Simulation summary

Calculations on NaCl-type SrSe with DFT (PBEsol) yield a theoretical band gap of 2.04 eV. Experiment gives it a band gap of 3.81 eV (NaCl type, single crystal, 2 K, indirect, X conduction band to Γ valence band).
With LAK, we obtain for Os (P63/mmc) (at 7.5 GPa) a mean atomic volume of 14.0 Å^3/atom. Measurements on Os (P63/mmc) at ambient pressure find a volume of 13.99 Å³/atom (diffraction).
Calculations on rock-salt SnAs (Fm-3m) (at 1 GPa) with DFT (PBEsol) yield a mean atomic volume of 23.0 Å^3/atom.
With DFT (PBEsol), we obtain for Zn2SnSiO6 (R3) a hole effective mass m_h* harmonically averaged over directions of 2.190 m₀.
With SevenNet-0+D3(BJ) (machine-learned potential), we obtain for MgNaHBr₂ (P2/m) a mean atomic volume of 20.2 Å^3/atom.
Calculations on Ba₃O₂Se (I4/mmm) with HSE06@PBE yield a theoretical band gap of 2.71 eV.
With MACE-MPA-0 (machine-learned potential), we obtain for Cu2TeSe (P-6m2) (at 6 GPa) a mean atomic volume of 21.1 Å^3/atom.
With DFT (PBEsol), we obtain for TiWN (titanium tungsten nitride) (Cm) a near-Fermi-level density of states (DOS, window half-width ≈ 0.2 eV) of 0.368 states/eV per atom.
Calculations on NbO₂ (niobium oxide) (C2/m) (biaxially strained by +2.4% in the (100) plane, cell otherwise fixed) with DFT (PBEsol) yield a near-Fermi-level density of states (DOS, window half-width ≈ 0.4 eV) of 0.312 states/eV per atom, a ΔE vs. the undeformed cell of 16.92 meV/atom and an average in-plane stress (tensile positive) of 8.338 GPa.
Calculations on SnZn₂CdSe₂Te₂ (Cmm2) with DFT (PBE) yield a hole effective mass m_h* harmonically averaged over directions of 0.635 m₀.
With AM05, we obtain for SnGeP₂ (I4̄2d) a mean atomic volume of 22.2 Å^3/atom.
With PBE0@PBE, we obtain for cubic CsO₄Cl (ε_biax = +1.6% in the (001) plane) a theoretical band gap of 7.91 eV.
Calculations on PtVS₂Se₂ (P3̄m1) with DFT (PBE) yield a near-Fermi-level density of states (DOS, window half-width ≈ 0.2 eV) of 0.523 states/eV per atom, a spin polarisation in the vicinity of the Fermi level of 71.37 % and a highest spin moment of any atom of 1.716 μ_B.
Calculations on CrTaTe₄ (chromium tantalum telluride) (P2/m) with DFT (r2SCAN) yield a theoretical band gap of 0.00 eV.
Calculations on BaSrTi2O6 (P4mm) (+1.6% biaxial strain in the (001) plane, other dimensions held) with DFT (PBE) yield an average nearest-neighbor distance of 2.092 angstrom, a distance from oxygen to the closest atom in its first coordination shell of 1.826 angstrom and a longest O–neighbour distance in the first coordination sphere of 2.023 angstrom.
Calculations on Ni3Si (Pm-3m) (+1.2% biaxial strain in the (111) plane) with DFT (PBEsol) (remark: without LO-TO splitting) yield an ω_max(Γ) of 328 1/cm.
With hybrid DFT (HSE06), we obtain for a nanosheet of Sn₂S₃Se a theoretical band gap of 1.70 eV.
Calculations on Pt3Ga7 (Im-3m) with PW91 (remark: doubtful: it includes the strain energy of another functional's geometry) yield a formation energy per atom of -0.49 eV/atom.
With DFT (PBEsol), we obtain for intermetallic CoNiCu (Cm) a total magnetic moment per atom of 0.71 Bohr magnetons per atom.
With DFT (PBE), we obtain for GaAlPAs (Pm) (remark: doubtful: it includes the strain energy of another functional's geometry) a formation energy per atom of -0.47 eV/atom.
Calculations on ZrNbS₂Te₂ (P6̄m2) with rVV10 (remark: without LO-TO splitting) yield an ω_max(Γ) of 350 1/cm.
Calculations on LuVGe₄ (lutetium vanadium germanide) (F222) with rSCAN yield a near-Fermi-level density of states (DOS, window half-width ≈ 0.2 eV) of 0.407 states/eV per atom.
With optB86b-vdW, we obtain for SbNbCSn (P3m1) (0.5 GPa) an average Fermi velocity of 3.689 10⁵ m/s.
With DFT (PBE), we obtain for SnZrSe₄ (tin zirconium selenide) (I4̄) (lattice fixed to that of SnGeSe₄) a theoretical band gap of 0.97 eV.